First-principles data

## NiAuGa (P4mm), (102) surface, no spin
r2SCAN+rVV10 results
E_surf: 1.4 J/m2

## monoclinic HfO2 (P2_1/c, #14)
r2SCAN+rVV10 results
rigidity modulus: 105 GPa
Young's modulus E: 266 GPa
measured: shear modulus 109.2 GPa (powder, sonic resonance at room temperature), Young's modulus 240 GPa (monoclinic, 298 K)

## Pd3Ir7 (P-6m2, #187), ISPIN = 1
DFT-r2SCAN results
formation enthalpy: 0.0 eV/atom

## InTlTeO6 (P321, #150)
r2SCAN+rVV10 results
net magnetization: 0.0 μB per atom

## PtCu8K40O16Se7 (I4/mmm, #139)
HSEsol results
calculated band gap Eg: 2.7 eV

## LiAl16Te8S16 (Cm), (001) surface
DFT-r2SCAN results
remark: may be polar
E_surf: 0.4 J/m2

## Bi3SbS6 (P2_1/m, #11)
a fit to the RPA's screening (on r2SCAN's bands) results
inverse range of the dielectric screening: 1.21 Å⁻¹

## FeMgSi2N4 (P2_1, #4)
DFT-r2SCAN results
rigidity modulus: 107 GPa
Young's modulus E: 272 GPa

## K5LiCa3Ge6As12 (P-62m)
DFT-r2SCAN results
density ρ: 3.70 g/cm³
decomposition energy ΔEd (compound minus competing phases): 199 meV per atom
atomisation energy per atom: 3.01 eV/atom

## Ir3Y5 (P4/ncc, #130)
DFT-r2SCAN results
formation enthalpy: -0.8 eV/atom

## ScBiSr2O6 (P2_1/c, #14)
r2SCAN+rVV10 results
net magnetization: 0.0 μB per atom

## CdCa3O4 (Pm-3m, #221)
DFT-r2SCAN results
net magnetization: 0.0 μB per atom

## MnLaSi (P4/nmm, #129)
DFT-r2SCAN results
calculated band gap Eg: 0.0 eV

## PtCuAl4 (P4/mmm), interstitial H
DFT-r2SCAN results
remark: in a cell of 12 atoms
H–host binding energy for a single guest atom: -0.45 eV
ΔV_rel(H_i): 2.2 Å³

## Co3(PO4)2 (Cmce)
DFT-HSE06 results
net magnetization: 0.0 μB per atom

## Al8Fe2CaSi2 (Cmcm, #63)
DFT-r2SCAN results
density ρ: 3.66 g/cm³
decomposition energy ΔEd (compound minus competing phases): 50 meV per atom
atomisation energy per atom: 4.03 eV/atom
total DOS at the Fermi energy: 0.20 per eV per atom